According to r²SCAN, ordered BeSn0.5Si0.5P2 (I-4) has a lattice constant a of 5.262 Å and a lattice constant c of 10.54 Å. According to r²SCAN, Zr substituting for Ti (Zr_Ti) in Ti2RuAu (P4/mmm) (1 of 16 replaced) has a lattice constant a of 3.064 Å, a lattice constant c of 6.788 Å, a mean distance from the doped site to its 13 nearest neighbours of 2.947 Å and a change in volume per atom of 1.231 %. According to r²SCAN, Ge substituting for Mn (Ge_Mn) in orthorhombic MnAl6 (1 of 6 replaced) has a lattice constant a of 7.501 Å, a lattice constant b of 6.541 Å, a lattice constant c of 8.697 Å, a mean distance from the doped site to its 10 nearest neighbours of 2.700 Å and a change in volume per atom of 1.989 %. According to r²SCAN, L12 Fe3Ga has a lattice constant a of 3.642 Å, a density of 8.156 g/cm³, a mean distance to the nearest neighbour of 2.575 Å and a mean distance from Ga to its 12 nearest neighbours of 2.575 Å. Experimentally, it has a = 3.701 Å (diffraction). At the r²SCAN level, Ni substituting for Al (Ni_Al) in V6MoAl (Amm2) (1 of 4 replaced) shows a lattice constant a of 4.208 Å, a lattice constant b of 6.042 Å, a lattice constant c of 8.523 Å, a mean distance from the doped site to its 14 nearest neighbours of 2.764 Å and a change in volume per atom of -1.146 %. At the r²SCAN level, substitutional Te (Te_Ge) in α-germanium (1 of 32 replaced) shows a lattice constant a of 5.737 Å, a mean distance from the doped site to its 4 nearest neighbours of 2.760 Å and a change in volume per atom of 3.322 %. At the r²SCAN level, Rh substituting for Co (Rh_Co) in Zr3Co2PtAl3 (P-62m) (1 of 6 replaced) shows a lattice constant a of 7.000 Å, a lattice constant c of 3.507 Å, a mean distance from the doped site to its 9 nearest neighbours of 2.745 Å and a change in volume per atom of 1.034 %. According to r²SCAN, CoCu2In3 (C2/m) has a lattice constant a of 7.724 Å, a lattice constant b of 4.460 Å, a lattice constant c of 5.529 Å, a density of 9.250 g/cm³, a mean distance to the nearest neighbour of 2.698 Å and a mean distance from Co to its 8 nearest neighbours of 2.739 Å. At the r²SCAN level, O3-sodium cobalt oxide shows a lattice constant a of 2.884 Å, a lattice constant c of 15.45 Å, a density of 5.099 g/cm³, a mean distance to the nearest neighbour of 2.027 Å and a shortest distance between two atoms of 1.935 Å. When it is measured, a = 2.886, c = 15.587 Å (O3-type layered, 300 K, hexagonal setting, synchrotron powder XRD). According to r²SCAN, Mg substituting for Al (Mg_Al) in Ga2AlAsSb2 (Cm) (1 of 6 replaced) has a lattice constant a of 14.08 Å, a lattice constant b of 4.229 Å, a lattice constant c of 6.018 Å, a mean distance from the doped site to its 4 nearest neighbours of 2.693 Å and a change in volume per atom of 0.628 %. At the r²SCAN level, CaIrPtSi2 (Cmme) shows a lattice constant a of 5.823 Å, a lattice constant b of 5.827 Å and a lattice constant c of 10.01 Å. According to r²SCAN, Cd substituting for Si (Cd_Si) in α-cristobalite silicon(IV) oxide (1 of 8 replaced) has a lattice constant a of 5.043 Å, a lattice constant c of 7.471 Å, a mean distance from the doped site to its 4 nearest neighbours of 2.107 Å and a change in volume per atom of 10.42 %.